compound, symmetry, system, theory, remark, result, expt.
Zr₂PbCaO₆, Pmm2, -, DFT (LDA), -, computed lowest direct bandgap 3.216 eV, -
Ca2TlTaO6, P4/mmm, -, DFT (PBE), -, ΔEf -2.11 eV atom⁻¹, -
Ce₂TeS, P4/mmm, -, DFT (PBE), -, average electron speed at the Fermi level 0.977 10⁵ m/s; maximum local spin moment 0.764 Bohr magnetons, -
AlSbO₄, P3₁21, +3% biaxial strain in the (0001) plane, DFT (PBE), -, a-axis lattice constant 5.494 Å; c 11.87 Å; density ρ 3.416 g/cc; mean distance to the closest neighbouring atom 1.793 Å; shortest Sb–X distance (X in the first shell) 1.886 Å; d_max from Sb to its first coordination shell 1.893 Å, -
Lu₃AsSe₃, R3m, -, revPBE, -, direction-averaged hole mass mh (harmonic mean) 0.467 m₀, -
NiClI, -, "sheet, +1% biaxial strain in its plane", vdW-DF2, -, maximum local spin moment 1.388 Bohr magnetons; strain energy per atom 1.422 meV per atom; mean normal membrane stress (tension positive) 0.491 N/m, -
Si, -, -, DFT (PBEsol), without LO-TO splitting, top zone-centre optical mode 508 cm^-1, "highest zone-centre phonon = 520.4 cm⁻¹ (diamond cubic, Raman spectroscopy)"
Ga₆PN₅, P31m, -, DFT (PBEsol), -, ΔEf -0.45 eV atom⁻¹, -
BiScO3, R3m, at 5 GPa, GW (G0W0 from PBEsol), -, computed bandgap 3.80 eV, -
SnGe₃Se₃Te, Pm, -, GW (G0W0 from PBE), -, computed lowest direct bandgap 0.772 eV, -
α-cristobalite SiO₂, -, -0.75% biaxial strain in the (001) plane, PET-OMAD-S (machine-learned potential), -, atomic volume 14.6 Å³ per atom, unstrained SiO2 (P41212): volume = 14.27 Å³/atom (diffraction)
Sn₂VMoSe₈, P2/m, at 6 GPa, DFT (LDA), -, atomic volume 20.4 Å³ per atom, -
Zr₃HfC₄, C2/m, -1.5% biaxial strain in the (010) plane, DFT (PBE), -, atomic volume 12.7 Å³ per atom, -
TiZrHf₂O₈, R3m, at 2 GPa, DFT (r2SCAN), -, direction-averaged hole mass mh (harmonic mean) 0.745 m₀, -
AlIn₅P₂Sb₄, P3m1, -, PET-OMAD-S (machine-learned potential), -, stiffness matrix element C44 18.73 GPa; Poisson's ratio (Hill) 0.312; HV (empirical estimate) 3.095 GPa; longitudinal wave speed cL in a polycrystal 3.782 km s⁻¹; aggregate shear-wave velocity VS 1.977 km s⁻¹; θD from elastic constants 211.1 K, -
cubic perovskite ZrPbO₃, -, started as Pmmm, HSE06@PBE, -, computed lowest direct bandgap 3.479 eV, -